Computed values

- cubic Ni3Fe (Fm-3m): DFT (PBE) volume 11.2 Å³/atom [experiment: Ni3Fe (Pm-3m): volume 11.14 Å³/atom (diffraction)]
- monoclinic sodium plumbite (C2/c): SevenNet-l3i5 (machine-learned potential) volume 20.6 Å³/atom
- trigonal ordered W0.25Mo0.75N (P-3m1), -0.75% [0001] uniaxial strain: DFT (r2SCAN) volume 10.0 Å³/atom
- rhombohedral ordered Mg3Sb1.5As0.5 (R-3m): DFT (r2SCAN) volume 27.4 Å³/atom
- orthorhombic Nb8C3N5 (Pmmm), biaxially strained by +0.5% in the (001) plane: DFT (PBE) volume 11.1 Å³/atom
- monoclinic ordered Sn0.5Si0.5O2 (P21), under an applied pressure of 5 GPa: DFT (PBE) (remark: doubtful: it relaxed to a cell whose proportions differ from the given one's by over 8%) volume 12.5 Å³/atom
- trigonal CoNi2Si6 (P-3m1): GFN1-xTB (tight binding) volume 14.4 Å³/atom
- CaF2-type nickel disilicide, biaxially strained by +1.5% in the (001) plane: DFT-LDA volume 12.8 Å³/atom [experiment: unstrained NiSi2 (Fm-3m): volume 13.17 Å³/atom (diffraction)]
- tetragonal SrCaMoWO8 (I-4): PET-MAD-S 1.6 (machine-learned potential) volume 13.8 Å³/atom
- cubic ordered In0.5Ga0.5Sb (F-43m): WC volume 32.2 Å³/atom
- γ-indium(II) selenide (R3m): PBE+D3(BJ) volume 29.3 Å³/atom
- orthorhombic HfZr2TiN4 (Pmm2), biaxially strained by +2% in the (001) plane: DFT (PBEsol) volume 11.4 Å³/atom
- cubic Li3Au (Fm-3m): revPBE+D3(BJ) volume 13.4 Å³/atom [experiment: volume 15.64 Å³/atom (diffraction)]
- L12 ScPd3 (Pm-3m): DFT (r2SCAN) volume 15.8 Å³/atom [experiment: volume 15.50 Å³/atom (diffraction)]
- α-zirconium (P63/mmc), +2% [11-20] uniaxial strain: PET-OMat-S (machine-learned potential) volume 23.5 Å³/atom [experiment: unstrained Zr (P63/mmc): volume 23.28 Å³/atom (diffraction)]
- tetragonal PbAl2TiO6 (I-42m): DFT (PBEsol) volume 10.0 Å³/atom